compound, symmetry, case, observed, method, remark, result
BSiV, Cmcm, compare: mixture, -, BEEF-vdW, -, formation energy in BEEF-vdW -0.578 eV per atom; spread of the formation energy over BEEF-vdW's ensemble 0.206 eV per atom; spread of the energy above the mixture of its competing phases 78 meV per atom; share of the ensemble in which it lies below the mixture of its competing phases 43 %
α-germanium telluride, -, start: r²SCAN, -, G₀W₀@r²SCAN, -, least direct gap by G0W0 from r2SCAN 0.98 eV; excess of the least direct gap over the band gap by G0W0 from r2SCAN 0.18 eV
FeGaIn2Se4, P1, -, -, r²SCAN+rVV10, -, density-of-states mass of the electrons 6.53 mₑ; electron mass in the lightest direction 1.45 mₑ; electron mass in the heaviest direction 7.02 mₑ; electrons' distance to the next band at their edge 0.20 eV; density-of-states mass of the holes 1.09 mₑ; hole mass in the lightest direction 0.50 mₑ
ClF5Hg3P, Cm, -, -, r²SCAN+rVV10, -, width of the clear window above the lowest plasmon 1.82 eV; width of the hyperbolic range of photon energy 3.66 eV; chroma C* 3; lightness L* 70; redness a* 3; yellowness b* 1
InO8SbSn2, C2/m, "gap: HSE06, wavelength: 589, thickness: 500", -, "an independent-particle absorption spectrum (r²SCAN, shifted to HSE06's gap)", -, computed height of the onset of absorption above the band gap 0.69 eV; refractive index at 589 nm 1.99; birefringence at 589 nm 0.071
Al3B4N, P3m1, -, -, r²SCAN, -, density 3.09 g/cm³; cohesive energy 5.38 eV/atom; states at Fermi level 0.111 per eV per atom
TlAlTe2, I-42d, -, -, HSE, -, computed least direct gap 2.39 eV
dysprosium oxychloride, R-3m, -, "DyOCl (tetragonal PbFCl-type, P4/nmm): saturation moment per atom = 3.067 μB (single crystal, in a saturating field, along a, 2 K, magnetometry)", r²SCAN+rVV10, 4f moments left out, net moment 0.00 μB/atom
B2O12Rb3Ta3, P-62m, -, -, r²SCAN, -, "highest vibration at Γ, without the longitudinal shift 1298 cm⁻¹; scattering efficiency of the strongest Raman line between 120 and 400 cm⁻¹ 50.7 10⁻⁹ per cm and steradian; scattering efficiency of all the Raman lines between 120 and 400 cm⁻¹, longitudinal ones aside 151.8 10⁻⁹ per cm and steradian; share of the strongest Raman line between 120 and 400 cm⁻¹ in the spectrum's area 17 %"
Sc3Ir3SiP2, P-62m, -, -, "phonons alone in PBEsol, at 300 K", -, mean free path of electrons at 300 K 4.6 nm
Pt3Sc2Ti, P-3m1, -, -, GGA-PBEsol, -, energy of formation -1.05 eV/atom
As2Ge2MgS2, R-3m, -, -, r²SCAN+rVV10, -, density 4.06 g/cm³; energy above competing phases 18 meV/atom; cohesive energy 3.77 eV/atom
Ba2LiNaSb2, Pmmn, -, -, GGA-PBE, -, volume 33.9 Å³/atom
BaGe2In6, P4/mmm, -, -, r²SCAN, -, width of the hyperbolic range of photon energy 0.00 eV; chroma C* 1; lightness L* 89; redness a* 0.00; yellowness b* 1; least plasma energy over polarisations 5.42 eV
strontium thiocyanate, Immm, -, Sr(SCN)2 (C2/c): volume = 19.12 Å³/atom (diffraction), r²SCAN, -, volume 20.9 Å³/atom
Ti3Ta2S7, P3m1, -, -, r²SCAN+D4, -, computed band gap 0.00 eV
Rh2AlGe2, P-3m1, -, -, GGA-PBEsol, -, energy of formation -0.58 eV/atom
TbScNi2, Fm-3m, -, -, "a learned potential, quasi-harmonic to first order, on a structure that the potential relaxed and DFT didn't", -, thermal expansion along c at 300 K by a learned potential 13.2 10⁻⁶/K
ClHgI, I-4m2, -, -, HSE06+D3, -, computed band gap 2.99 eV
Nb12AlSiSb2, Fm-3, -, -, isotropic Eliashberg theory in r²SCAN, -, superconducting temperature by isotropic Eliashberg theory in r2SCAN 16.5 K
barium thioaluminate, I422, -, "BaAl2S4 (cubic, Pa-3): band gap = 4.1 eV", HSE, -, computed least direct gap 4.94 eV
antimony oxybromide, C2/m, -, -, r²SCAN+D4, -, energy of formation -1.11 eV/atom
CuLiO, I4/mmm, -, -, rev-vdW-DF2, -, net moment 0.00 μB/atom
Br6NaO2W2, Immm, -, -, optB86b-vdW, -, density 5.83 g/cm³; energy above competing phases -40 meV/atom; states at Fermi level 0.17 per eV per atom